Calculated properties

With HSE06+D3(BJ), we obtain for HfSnS3Se (Cm) (-1.6% uniaxial strain along [010]) (remark: doubtful) a computed lowest direct band-gap energy E_dir of 1.157 eV.
As measured, unstrained MgTe (F-43m) has a band gap of 3.6 eV. With HSE06, we obtain for B1 magnesium telluride (+1% strain along [001], no Poisson relaxation) a computed lowest direct band-gap energy E_dir of 2.973 eV, an optical transition energy (median) of 5.134 eV, an E_strain of 0.742 meV atom⁻¹ and a σ (uniaxial, tension positive) of 0.913 GPa.
Calculations on PbGeSi4N8 (I-4, No. 82) (under +4.5% shear between [100] and [001]) with PBEsol yield a computed lowest direct band-gap energy E_dir of 1.897 eV.
With SG4, we obtain for strontium zirconium selenide (Pnma, No. 62) (remark: doubtful: the gap is so narrow that the bands may be crossed or inverted) a computed lowest direct band-gap energy E_dir of 0.103 eV.
With evGW0@r2SCAN, we obtain for Sc2As2Se3Te3 (Pm, No. 6) (4 GPa) a computed lowest direct band-gap energy E_dir of 0.616 eV.
Calculations on Sr2ScAuO6 (Fm-3m) (at 6 GPa) with LDA yield a computed lowest direct band-gap energy E_dir of 1.747 eV.
With GW (G₀W₀@r2SCAN), we obtain for C2N2Te3 (Pnma, No. 62) (0.5 GPa) a computed lowest direct band-gap energy E_dir of 2.958 eV.
With HSE06, we obtain for CsGeO6Cl (P312, No. 149) (+1.6% strain along [11-20], no Poisson relaxation) a computed lowest direct band-gap energy E_dir of 4.226 eV, an E_strain of 2.066 meV atom⁻¹ and a σ (uniaxial, tension positive) of 3.218 GPa.
Calculations on Hg3CdSe2Te2 (R3m) with SCAN0 yield a computed lowest direct band-gap energy E_dir of 0.496 eV.
Calculations on C6N6O3 (P2_1, No. 4) (under biaxial strain of +1.5% in the (001) plane) with r2SCANh yield a computed lowest direct band-gap energy E_dir of 3.765 eV.
Calculations on Hg3AsI3 (Pm, No. 6) with HSE06 yield a computed lowest direct band-gap energy E_dir of 1.016 eV and a harmonic mean of the directional hole effective masses of 0.165 m0.
With B1WC, we obtain for gamma-selenium dioxide (Pmc2_1, No. 26) (under +1.8% shear between [001] and [100]) a computed lowest direct band-gap energy E_dir of 5.137 eV.
Calculations on YZnPSe (R-3m, No. 166) with TASK yield a computed lowest direct band-gap energy E_dir of 1.718 eV.
Calculations on Ti3Pt4Bi4 (I-42m, No. 121) with HSE06 yield a computed lowest direct band-gap energy E_dir of 1.505 eV.
Calculations on Pb2HgSnS4 (R-3m, No. 166) with HSE06 yield a computed lowest direct band-gap energy E_dir of 0.735 eV.
Calculations on Cd2Al2Te5 (P-3m1, No. 164) with HSE06+D3(BJ) yield a computed lowest direct band-gap energy E_dir of 0.857 eV.
With HSE06, we obtain for Sr2TeSeV4O16 (C2/m) (+0.5% uniaxial strain along [100]) a computed lowest direct band-gap energy E_dir of 2.529 eV.
With r2SCAN, we obtain for barium aluminum niobate (Fm-3m, No. 225) (under biaxial strain of +1% in the (111) plane) a computed lowest direct band-gap energy E_dir of 3.366 eV.
With HSE06+D3, we obtain for α-carbon monoxide (P2_13, No. 198) (0.5 GPa) a computed lowest direct band-gap energy E_dir of 7.860 eV.
With PBEsol+D3, we obtain for Cd2LuSbO6 (C2/m, No. 12) a computed lowest direct band-gap energy E_dir of 1.730 eV.
With LDA, we obtain for Mg4Zn4S7Se (P3m1, No. 156) a computed lowest direct band-gap energy E_dir of 1.780 eV.
With M05-2X, we obtain for C13H17Cl2N5O2Pt (P-1, No. 2) a computed lowest direct band-gap energy E_dir of 5.817 eV.
With B1WC, we obtain for C7H6FN3O4S2 (P1, No. 1) a computed lowest direct band-gap energy E_dir of 4.740 eV.
Calculations on Mg2PtO4 (Cmmm) with PBE0-1/3 yield a computed lowest direct band-gap energy E_dir of 5.352 eV.